Simulation summary

## DyN2Nb [P63/mmc, No. 194]
PBEsol, at 300 K with vibrations results
finite-temperature volume V at room temperature (DFT-PBEsol, vibrations included): 11.99 Å^3/atom

## CuSiY [P63/mmc, No. 194]
PBEsol, at 300 K with vibrations results
finite-temperature volume V at room temperature (DFT-PBEsol, vibrations included): 18.18 Å^3/atom
experiment: volume = 18.49 Å³/atom (diffraction)

## zinc-blende ZnS [F-43m]
PBEsol, at 300 K with vibrations results
finite-temperature volume V at room temperature (DFT-PBEsol, vibrations included): 19.38 Å^3/atom
experiment: volume = 19.78 Å³/atom (diffraction)

## NbSbSi [P4/nmm, No. 129]
PBEsol, at 300 K with vibrations results
finite-temperature volume V at room temperature (DFT-PBEsol, vibrations included): 18.04 Å^3/atom

## D023 hafnium trialuminide [I4/mmm, No. 139]
PBEsol, at 300 K with vibrations results
finite-temperature volume V at room temperature (DFT-PBEsol, vibrations included): 16.95 Å^3/atom

## BNdRh3 [Pm-3m, No. 221]
PBEsol, at 300 K with vibrations results
finite-temperature volume V at room temperature (DFT-PBEsol, vibrations included): 14.96 Å^3/atom
experiment: volume = 14.92 Å³/atom (diffraction)

## Al4Ga2P5Si5 [R3m, No. 160]
PBEsol, at 300 K with vibrations results
finite-temperature volume V at room temperature (DFT-PBEsol, vibrations included): 20.56 Å^3/atom

## Cu4DyIn [F-43m, No. 216]
PBEsol, at 300 K with vibrations results
finite-temperature volume V at room temperature (DFT-PBEsol, vibrations included): 15.23 Å^3/atom